First-principles data

2H-Si0.5Ge0.5, +2.4% [11-20]/[0001] shear strain by RS-DDH => computed smallest direct gap 0.881 eV
CaC2N2Se2 (space group #15), under uniaxial strain of +3.6% in the [010] direction, other dimensions fixed by r²SCAN (remark: without LO-TO splitting) => highest zone-center phonon frequency 2065 cm-1
WV (space group Pm-3m) by HSE06 (remark: without LO-TO splitting) => highest zone-center phonon frequency 290 cm-1
Sn3Ge8Pb (space group P3m1) by GFN1-xTB (tight binding) => lowest optical phonon at the zone centre (negative if imaginary) 22.35 cm⁻¹
K2NiF4-type SnBa2O4, [100] axis strained uniaxially by +1.5% by PET-MAD-S 1.6 (machine-learned potential) => volume 16.6 Å³/atom; vs experiment: unstrained SnBa2O4 (I4/mmm): volume 16.17 Å³/atom (diffraction)
GeBi4Te7 (space group #164), -2% (0001) biaxial strain by r2SCAN+rVV10 => lattice constant a 4.272 Å, lattice constant c 24.94 Å, density 7.591 g/cm³, mean distance to the nearest neighbour 3.038 Å, shortest distance from Te to its first shell of neighbours 2.977 Å, longest distance from Te to its first shell of neighbours 3.250 Å; vs experiment: unstrained GeBi4Te7 (trigonal, P-3m1): a = 4.348 Å, density 7.638 g/cm³ (calculated from X-ray cell)
VMo2HfC4 (space group #123) by r²SCAN => density of states within about 0.2 eV of the Fermi level 0.459 states/eV per atom
MgOsO4 (space group P2/c) by optB86b-vdW => density of states within about 0.4 eV of the Fermi level 0.574 states/eV per atom
VSnO2 (space group R-3m) by SevenNet-l3i5 (machine-learned potential) => bulk modulus 83 GPa
SnPt3Ti3Si2 (space group #44) by r²SCAN => lowest optical phonon at the zone centre (negative if imaginary) 101.3 cm⁻¹, mean lattice thermal conductivity at 300 K 17.00 W/(m K), mean lattice thermal conductivity at 300 K with a single isotope of each element 17.35 W/(m K)
ordered Sc0.25In0.25Al0.5N (space group #10) by PBEsol => bulk modulus 224 GPa
ordered Zn0.5Hg0.5Se0.25S0.75 (space group #1) by PBEsol => bulk modulus 43 GPa
Ga2LaSr (space group #38) by PBEsol => density of states within about 0.2 eV of the Fermi level 1.008 states/eV per atom, mean Fermi velocity 2.316 10⁵ m/s, shear modulus (Hill average) 21.81 GPa, Young's modulus (Hill average) 55.46 GPa, Drude plasma energy (mean over directions) 2.474 eV, resistivity times mean free path, ρλ (mean over directions) 22.07 10⁻¹⁶ Ω m²
ScRbGeCl6 (space group #149), -2.25% (10-10) biaxial strain by BLYP => volume 33.3 Å³/atom
MgO2 (space group Pa-3), -4.5% biaxial strain in the (001) plane by PBEsol => computed band gap 3.93 eV; vs experiment: MgO2 (Pa-3): optical gap 4.41 eV (nanostructure, UV-Vis absorption)
Hg7Se5Te2 (space group #160) by Stillinger-Weber (force field) => bulk modulus 48 GPa